Simulation summary

We ran SevenNet-l3i5 (machine-learned potential) on PbHg2Te3 [P-3m1] (at 2 GPa) and found that its atomic volume is 29.8 A^3/atom. Measurements on MoF6 (Pnma) find a volume of 14.84 Å³/atom (diffraction). When molybdenum hexafluoride [P-31m, trigonal] is calculated with r2SCAN+D3(BJ) (remark: doubtful: two programs disagree under rev-vdW-DF2), the atomic volume is 13.6 A^3/atom. We ran DFT (LDA) on Y4AlS3 [I4/mmm, tetragonal] and found that its atomic volume is 21.0 A^3/atom. We ran DFT-HSE06 on Cd2Zn3Se5 [I-4m2, tetragonal] (biaxial ε_∥ = +2.4%, (001) plane) and found that its atomic volume is 25.8 A^3/atom. When unstrained CaSiO3 (P-1) is measured, the volume is 13.23 Å³/atom (diffraction). We ran SevenNet-0 (machine-learned potential) on cubic CaSiO3 perovskite [Pm-3m] (-1.5% biaxial strain in the (001) plane) and found that its atomic volume is 9.2 A^3/atom. We ran DFT-r2SCAN on MgHg2STe2 [Cm, monoclinic] (at 0.5 gigapascals) and found that its atomic volume is 31.0 A^3/atom. Measurements on C28H16N2 (C2/c) at ambient pressure find a volume of 10.38 Å³/atom (190 K, diffraction). We ran r2SCAN+D3(BJ) on C28H16N2 [C2/c, monoclinic] (at 6 gigapascals) and found that its atomic volume is 8.0 A^3/atom. Measurements on ScRu (Pm-3m) find a volume of 16.43 Å³/atom (diffraction). We ran DFT-PBEsol on B2 ScRu [Pm-3m, cubic] and found that its atomic volume is 15.9 A^3/atom.